PET-OMAD-S+D3(BJ) (machine-learned potential) predicts that ordered In0.2Ga0.8As (space group No. 119) has a volume of 23 A^3/atom.
GFN1-xTB (tight binding) gives ordered Si0.125Ge0.875 (space group No. 156) a volume of 24 A^3/atom.
GFN1-xTB (tight binding) predicts that Sn2GeSi7 (space group R3m) (+3% biaxial strain in the (0001) plane) has a volume of 25 A^3/atom.
PBEsol gives V2CO (space group No. 166) (biaxial ε∥ = -3%, (0001) plane) a volume of 9 A^3/atom.
PBE gives Ni2MnGa (space group No. 225) (biaxial ε∥ = +1%, (001) plane) a volume of 12 A^3/atom.
PBEsol gives ordered HfSn0.5Si0.5O4 (space group No. 44) a volume of 11 A^3/atom.
r2SCAN predicts that ordered NiGe0.25Si0.75 (space group No. 38) has a volume of 12 A^3/atom.
PET-MAD-S 1.6 (machine-learned potential) predicts that Au2ZnGeS4 (space group No. 121) has a volume of 21 A^3/atom.
SevenNet-l3i5 (machine-learned potential) predicts that ZrN (space group No. 194) (uniaxially strained by -0.5% along [0001]) has a volume of 12 A^3/atom. Experimentally, unstrained ZrN (Fm-3m) has a volume of 11.99 Å³/atom (diffraction).
PBE predicts that AgInAu2Sn (space group No. 156) (biaxial ε∥ = -2.4%, (10-10) plane) has a volume of 22 A^3/atom.
PW91 gives SnGeBi2Te5 (space group No. 1) (P1 configuration, 56% heteroatomic pairs) a volume of 35 A^3/atom.
MACE-MPA-0 (machine-learned potential) gives TaMnB4 (space group No. 160) (biaxial ε∥ = +2%, (0001) plane) a volume of 9 A^3/atom.